With HSE, we obtain for monoclinic La$_{2}$AgAs$_{2}$O (C2/m) (+1.6% uniaxial strain along [001]) a longest La bond length in the first coordination shell of 2.498 angstrom and an avg. transverse strain ε$_{T}$ of -0.494 %.

With SevenNet-l3i5 (machine-learned potential), we obtain for TaRhCu2 (Pmmn) a formation energy per atom of -0.3 eV atom⁻¹.

With MACE-MPA-0 (machine-learned potential), we obtain for LaAgS (P4/nmm) a mean atomic volume of 29 A^3/atom.

With HSE, we obtain for tetragonal Sn$_{2}$HfO$_{4}$ (P4$_{2}$/mbc) a second-order elastic constant C$_{33}$ of 181.7 GPa, a second-order elastic constant C$_{44}$ of 25.91 GPa and a Voigt-Reuss-Hill Poisson ratio ν$_{VRH}$ of 0.341.

Calculations on cubic YScZnIn (P$\bar{4}$3m) with vdW-DF3-opt2 (remark: doubtful: it includes the strain energy of another functional's geometry) yield a relative energy E$_{rel}$ (reference: F$\bar{4}$3m ordering) of -8.163 meV/atom.

With GGA-PBEsol, we obtain for tetragonal V$_{2}$MoSi$_{2}$ (P4/mbm) a mean atomic volume of 13 A^3/atom.

With GGA-PBEsol, we obtain for tetragonal MgPd$_{5}$Al$_{4}$ (P4/mmm) (-2% biaxial strain in the (100) plane) a density of electronic states g(E) within roughly 0.2 eV on either side of the Fermi level of 0.343 states/eV per atom and a mean in-plane stress (negative in compression) of -2.713 GPa.

Calculations on hexagonal Hf$_{2}$TaB$_{6}$ (P6/mmm) with HSEsol yield a theoretical E$_{g}$ of 0.0 eV.

With GLLB-SC, we obtain for As2SO2 (C2) (+1.5% biaxial strain in the (001) plane) a harmonic mean of the directional hole effective masses of 1.271 m_e.

With r²SCAN, we obtain for hexagonal Sc$_{2}$Co$_{3}$In (P6$_{3}$/mmc) a mean atomic volume of 16 A^3/atom.

Calculations on monoclinic C$_{8}$H$_{20}$AuF$_{6}$N$_{4}$P (C2/m) (at 2 GPa) with rVV10 (remark: doubtful) yield a conduction-band effective mass of 1.62 m_e.

Calculations on double perovskite Ba$_{2}$ZnWO$_{6}$ with WC (remark: doubtful: it includes the strain energy of another functional's geometry) yield a formation energy per atom of -2.5 eV atom⁻¹.

Calculations on hexagonal Y$_{6}$FeBi$_{2}$ (P$\bar{6}$2m) with PBEsol+DMFT yield a largest local d moment surviving at long times in the paramagnet of 0.495 μ_B, a largest instantaneous d-shell magnetic moment of 1.933 μ_B and a mass enhancement m*/m of 1.124.

Calculations on hexagonal BaHSI (P6$_{3}$mc) with DFT-LDA yield a mean atomic volume of 31 A^3/atom.

With GGA-PBEsol, we obtain for tetragonal Pb$_{5}$SSe$_{3}$Te (I4mm) (remark: doubtful: the gap is so narrow that the bands may be inverted) a harmonic mean of the directional hole effective masses of 0.166 m_e.

Experimentally, SeO2 (P42/mbc) has a refractive index of 1.76 (at 589 nm). Calculations on monoclinic SeO$_{2}$ (C2/c) with HSE06+BSE yield an exciton binding energy (lowest direct state) of 1.456 eV, a spectral position of the lowest-energy bright exciton of 4.095 eV and an index of refraction n at a wavelength of 589 nm accounting for electron-hole attraction of 2.221.

Calculations on hexagonal TiPd$_{2}$Al (P6$_{3}$/mmc) with AM05 yield a density of electronic states g(E) within roughly 0.2 eV on either side of the Fermi level of 0.749 states/eV per atom.

Calculations on orthorhombic C$_{3}$H$_{20}$N$_{4}$S$_{10}$ (Fmm2) (at 1.5 GPa) with HSE06+D3(BJ) yield a theoretical direct band gap of 2.539 eV.

Calculations on tetragonal Ba$_{2}$Fe$_{2}$O$_{5}$ (P4/mmm) with r²SCAN (remark: not the ground state) yield a formation energy per atom of -2.2 eV atom⁻¹.

Calculations on Zr2PdMn3Al2 (P3m1) (-1.6% biaxial strain in the (10-10) plane) with SevenNet-0 (machine-learned potential) yield an energy relative to the unstrained structure of 4.860 meV/atom and a mean in-plane stress (negative in compression) of -3.113 GPa.

Calculations on rhombohedral Co$_{4}$P$_{4}$Se$_{3}$S (R3) with r²SCAN (remark: doubtful: two programs disagree under PBEsol) yield a conduction-band effective mass of 3.77 m_e.

With GGA-PBEsol, we obtain for orthorhombic EuAu (Cmcm) (+1.6% biaxial strain in the (001) plane, other dimensions held) a magnetic moment of 3.6 Bohr magnetons per atom.

Calculations on cubic Rb$_{3}$CrH$_{6}$ (Fm$\bar{3}$m) with r²SCAN (remark: without LO-TO splitting) yield a top zone-centre optical mode of 1589 cm-1.

With GGA-PBEsol, we obtain for orthorhombic WRu (Imma) a formation energy per atom of 0.3 eV atom⁻¹.

Calculations on tetragonal MgCdS$_{2}$ (P$\bar{4}$m2) with GGA-PBEsol yield a mean atomic volume of 24 A^3/atom.

Calculations on tetragonal AgSc$_{4}$AlSe$_{8}$ (P$\bar{4}$2m) (+2.4% uniaxial strain along [100], other dimensions held) with DD-r²SCANH (remark: doubtful: the step to a band edge, which was taken from another method's bands, may not hold here) yield a theoretical E$_{g}$ of 3.0 eV.

Calculations on trigonal SrMn$_{2}$F$_{6}$ (P$\bar{3}$1m) with PET-OMat-S (machine-learned potential) yield a bulk modulus K of 60 GPa.

Experimentally, C4H9N5 (C2/c) has a volume of 8.69 Å³/atom (150 K, diffraction). Calculations on monoclinic C$_{4}$H$_{9}$N$_{5}$ (C2/c) with HSE06+D3 yield a mean atomic volume of 9 A^3/atom.

With v2-sregTM, we obtain for monoclinic Cd$_{3}$AsCl$_{2}$Br (Pm) a theoretical E$_{g}$ of 1.0 eV.

Calculations on C2H6Br2SSe (P21/c) (at 1.5 GPa) with r²SCAN+D3(BJ) (remark: without LO-TO splitting) yield a top zone-centre optical mode of 3191 cm-1.

Calculations on orthorhombic Sr$_{2}$Pt$_{3}$Ag$_{4}$ (Fmmm) with r²SCAN yield a theoretical E$_{g}$ of 0.0 eV.

Calculations on orthorhombic Ge$_{2}$SeTe (Pmn2$_{1}$) with r²SCAN+rVV10 yield a conduction-band effective mass of 0.31 m_e.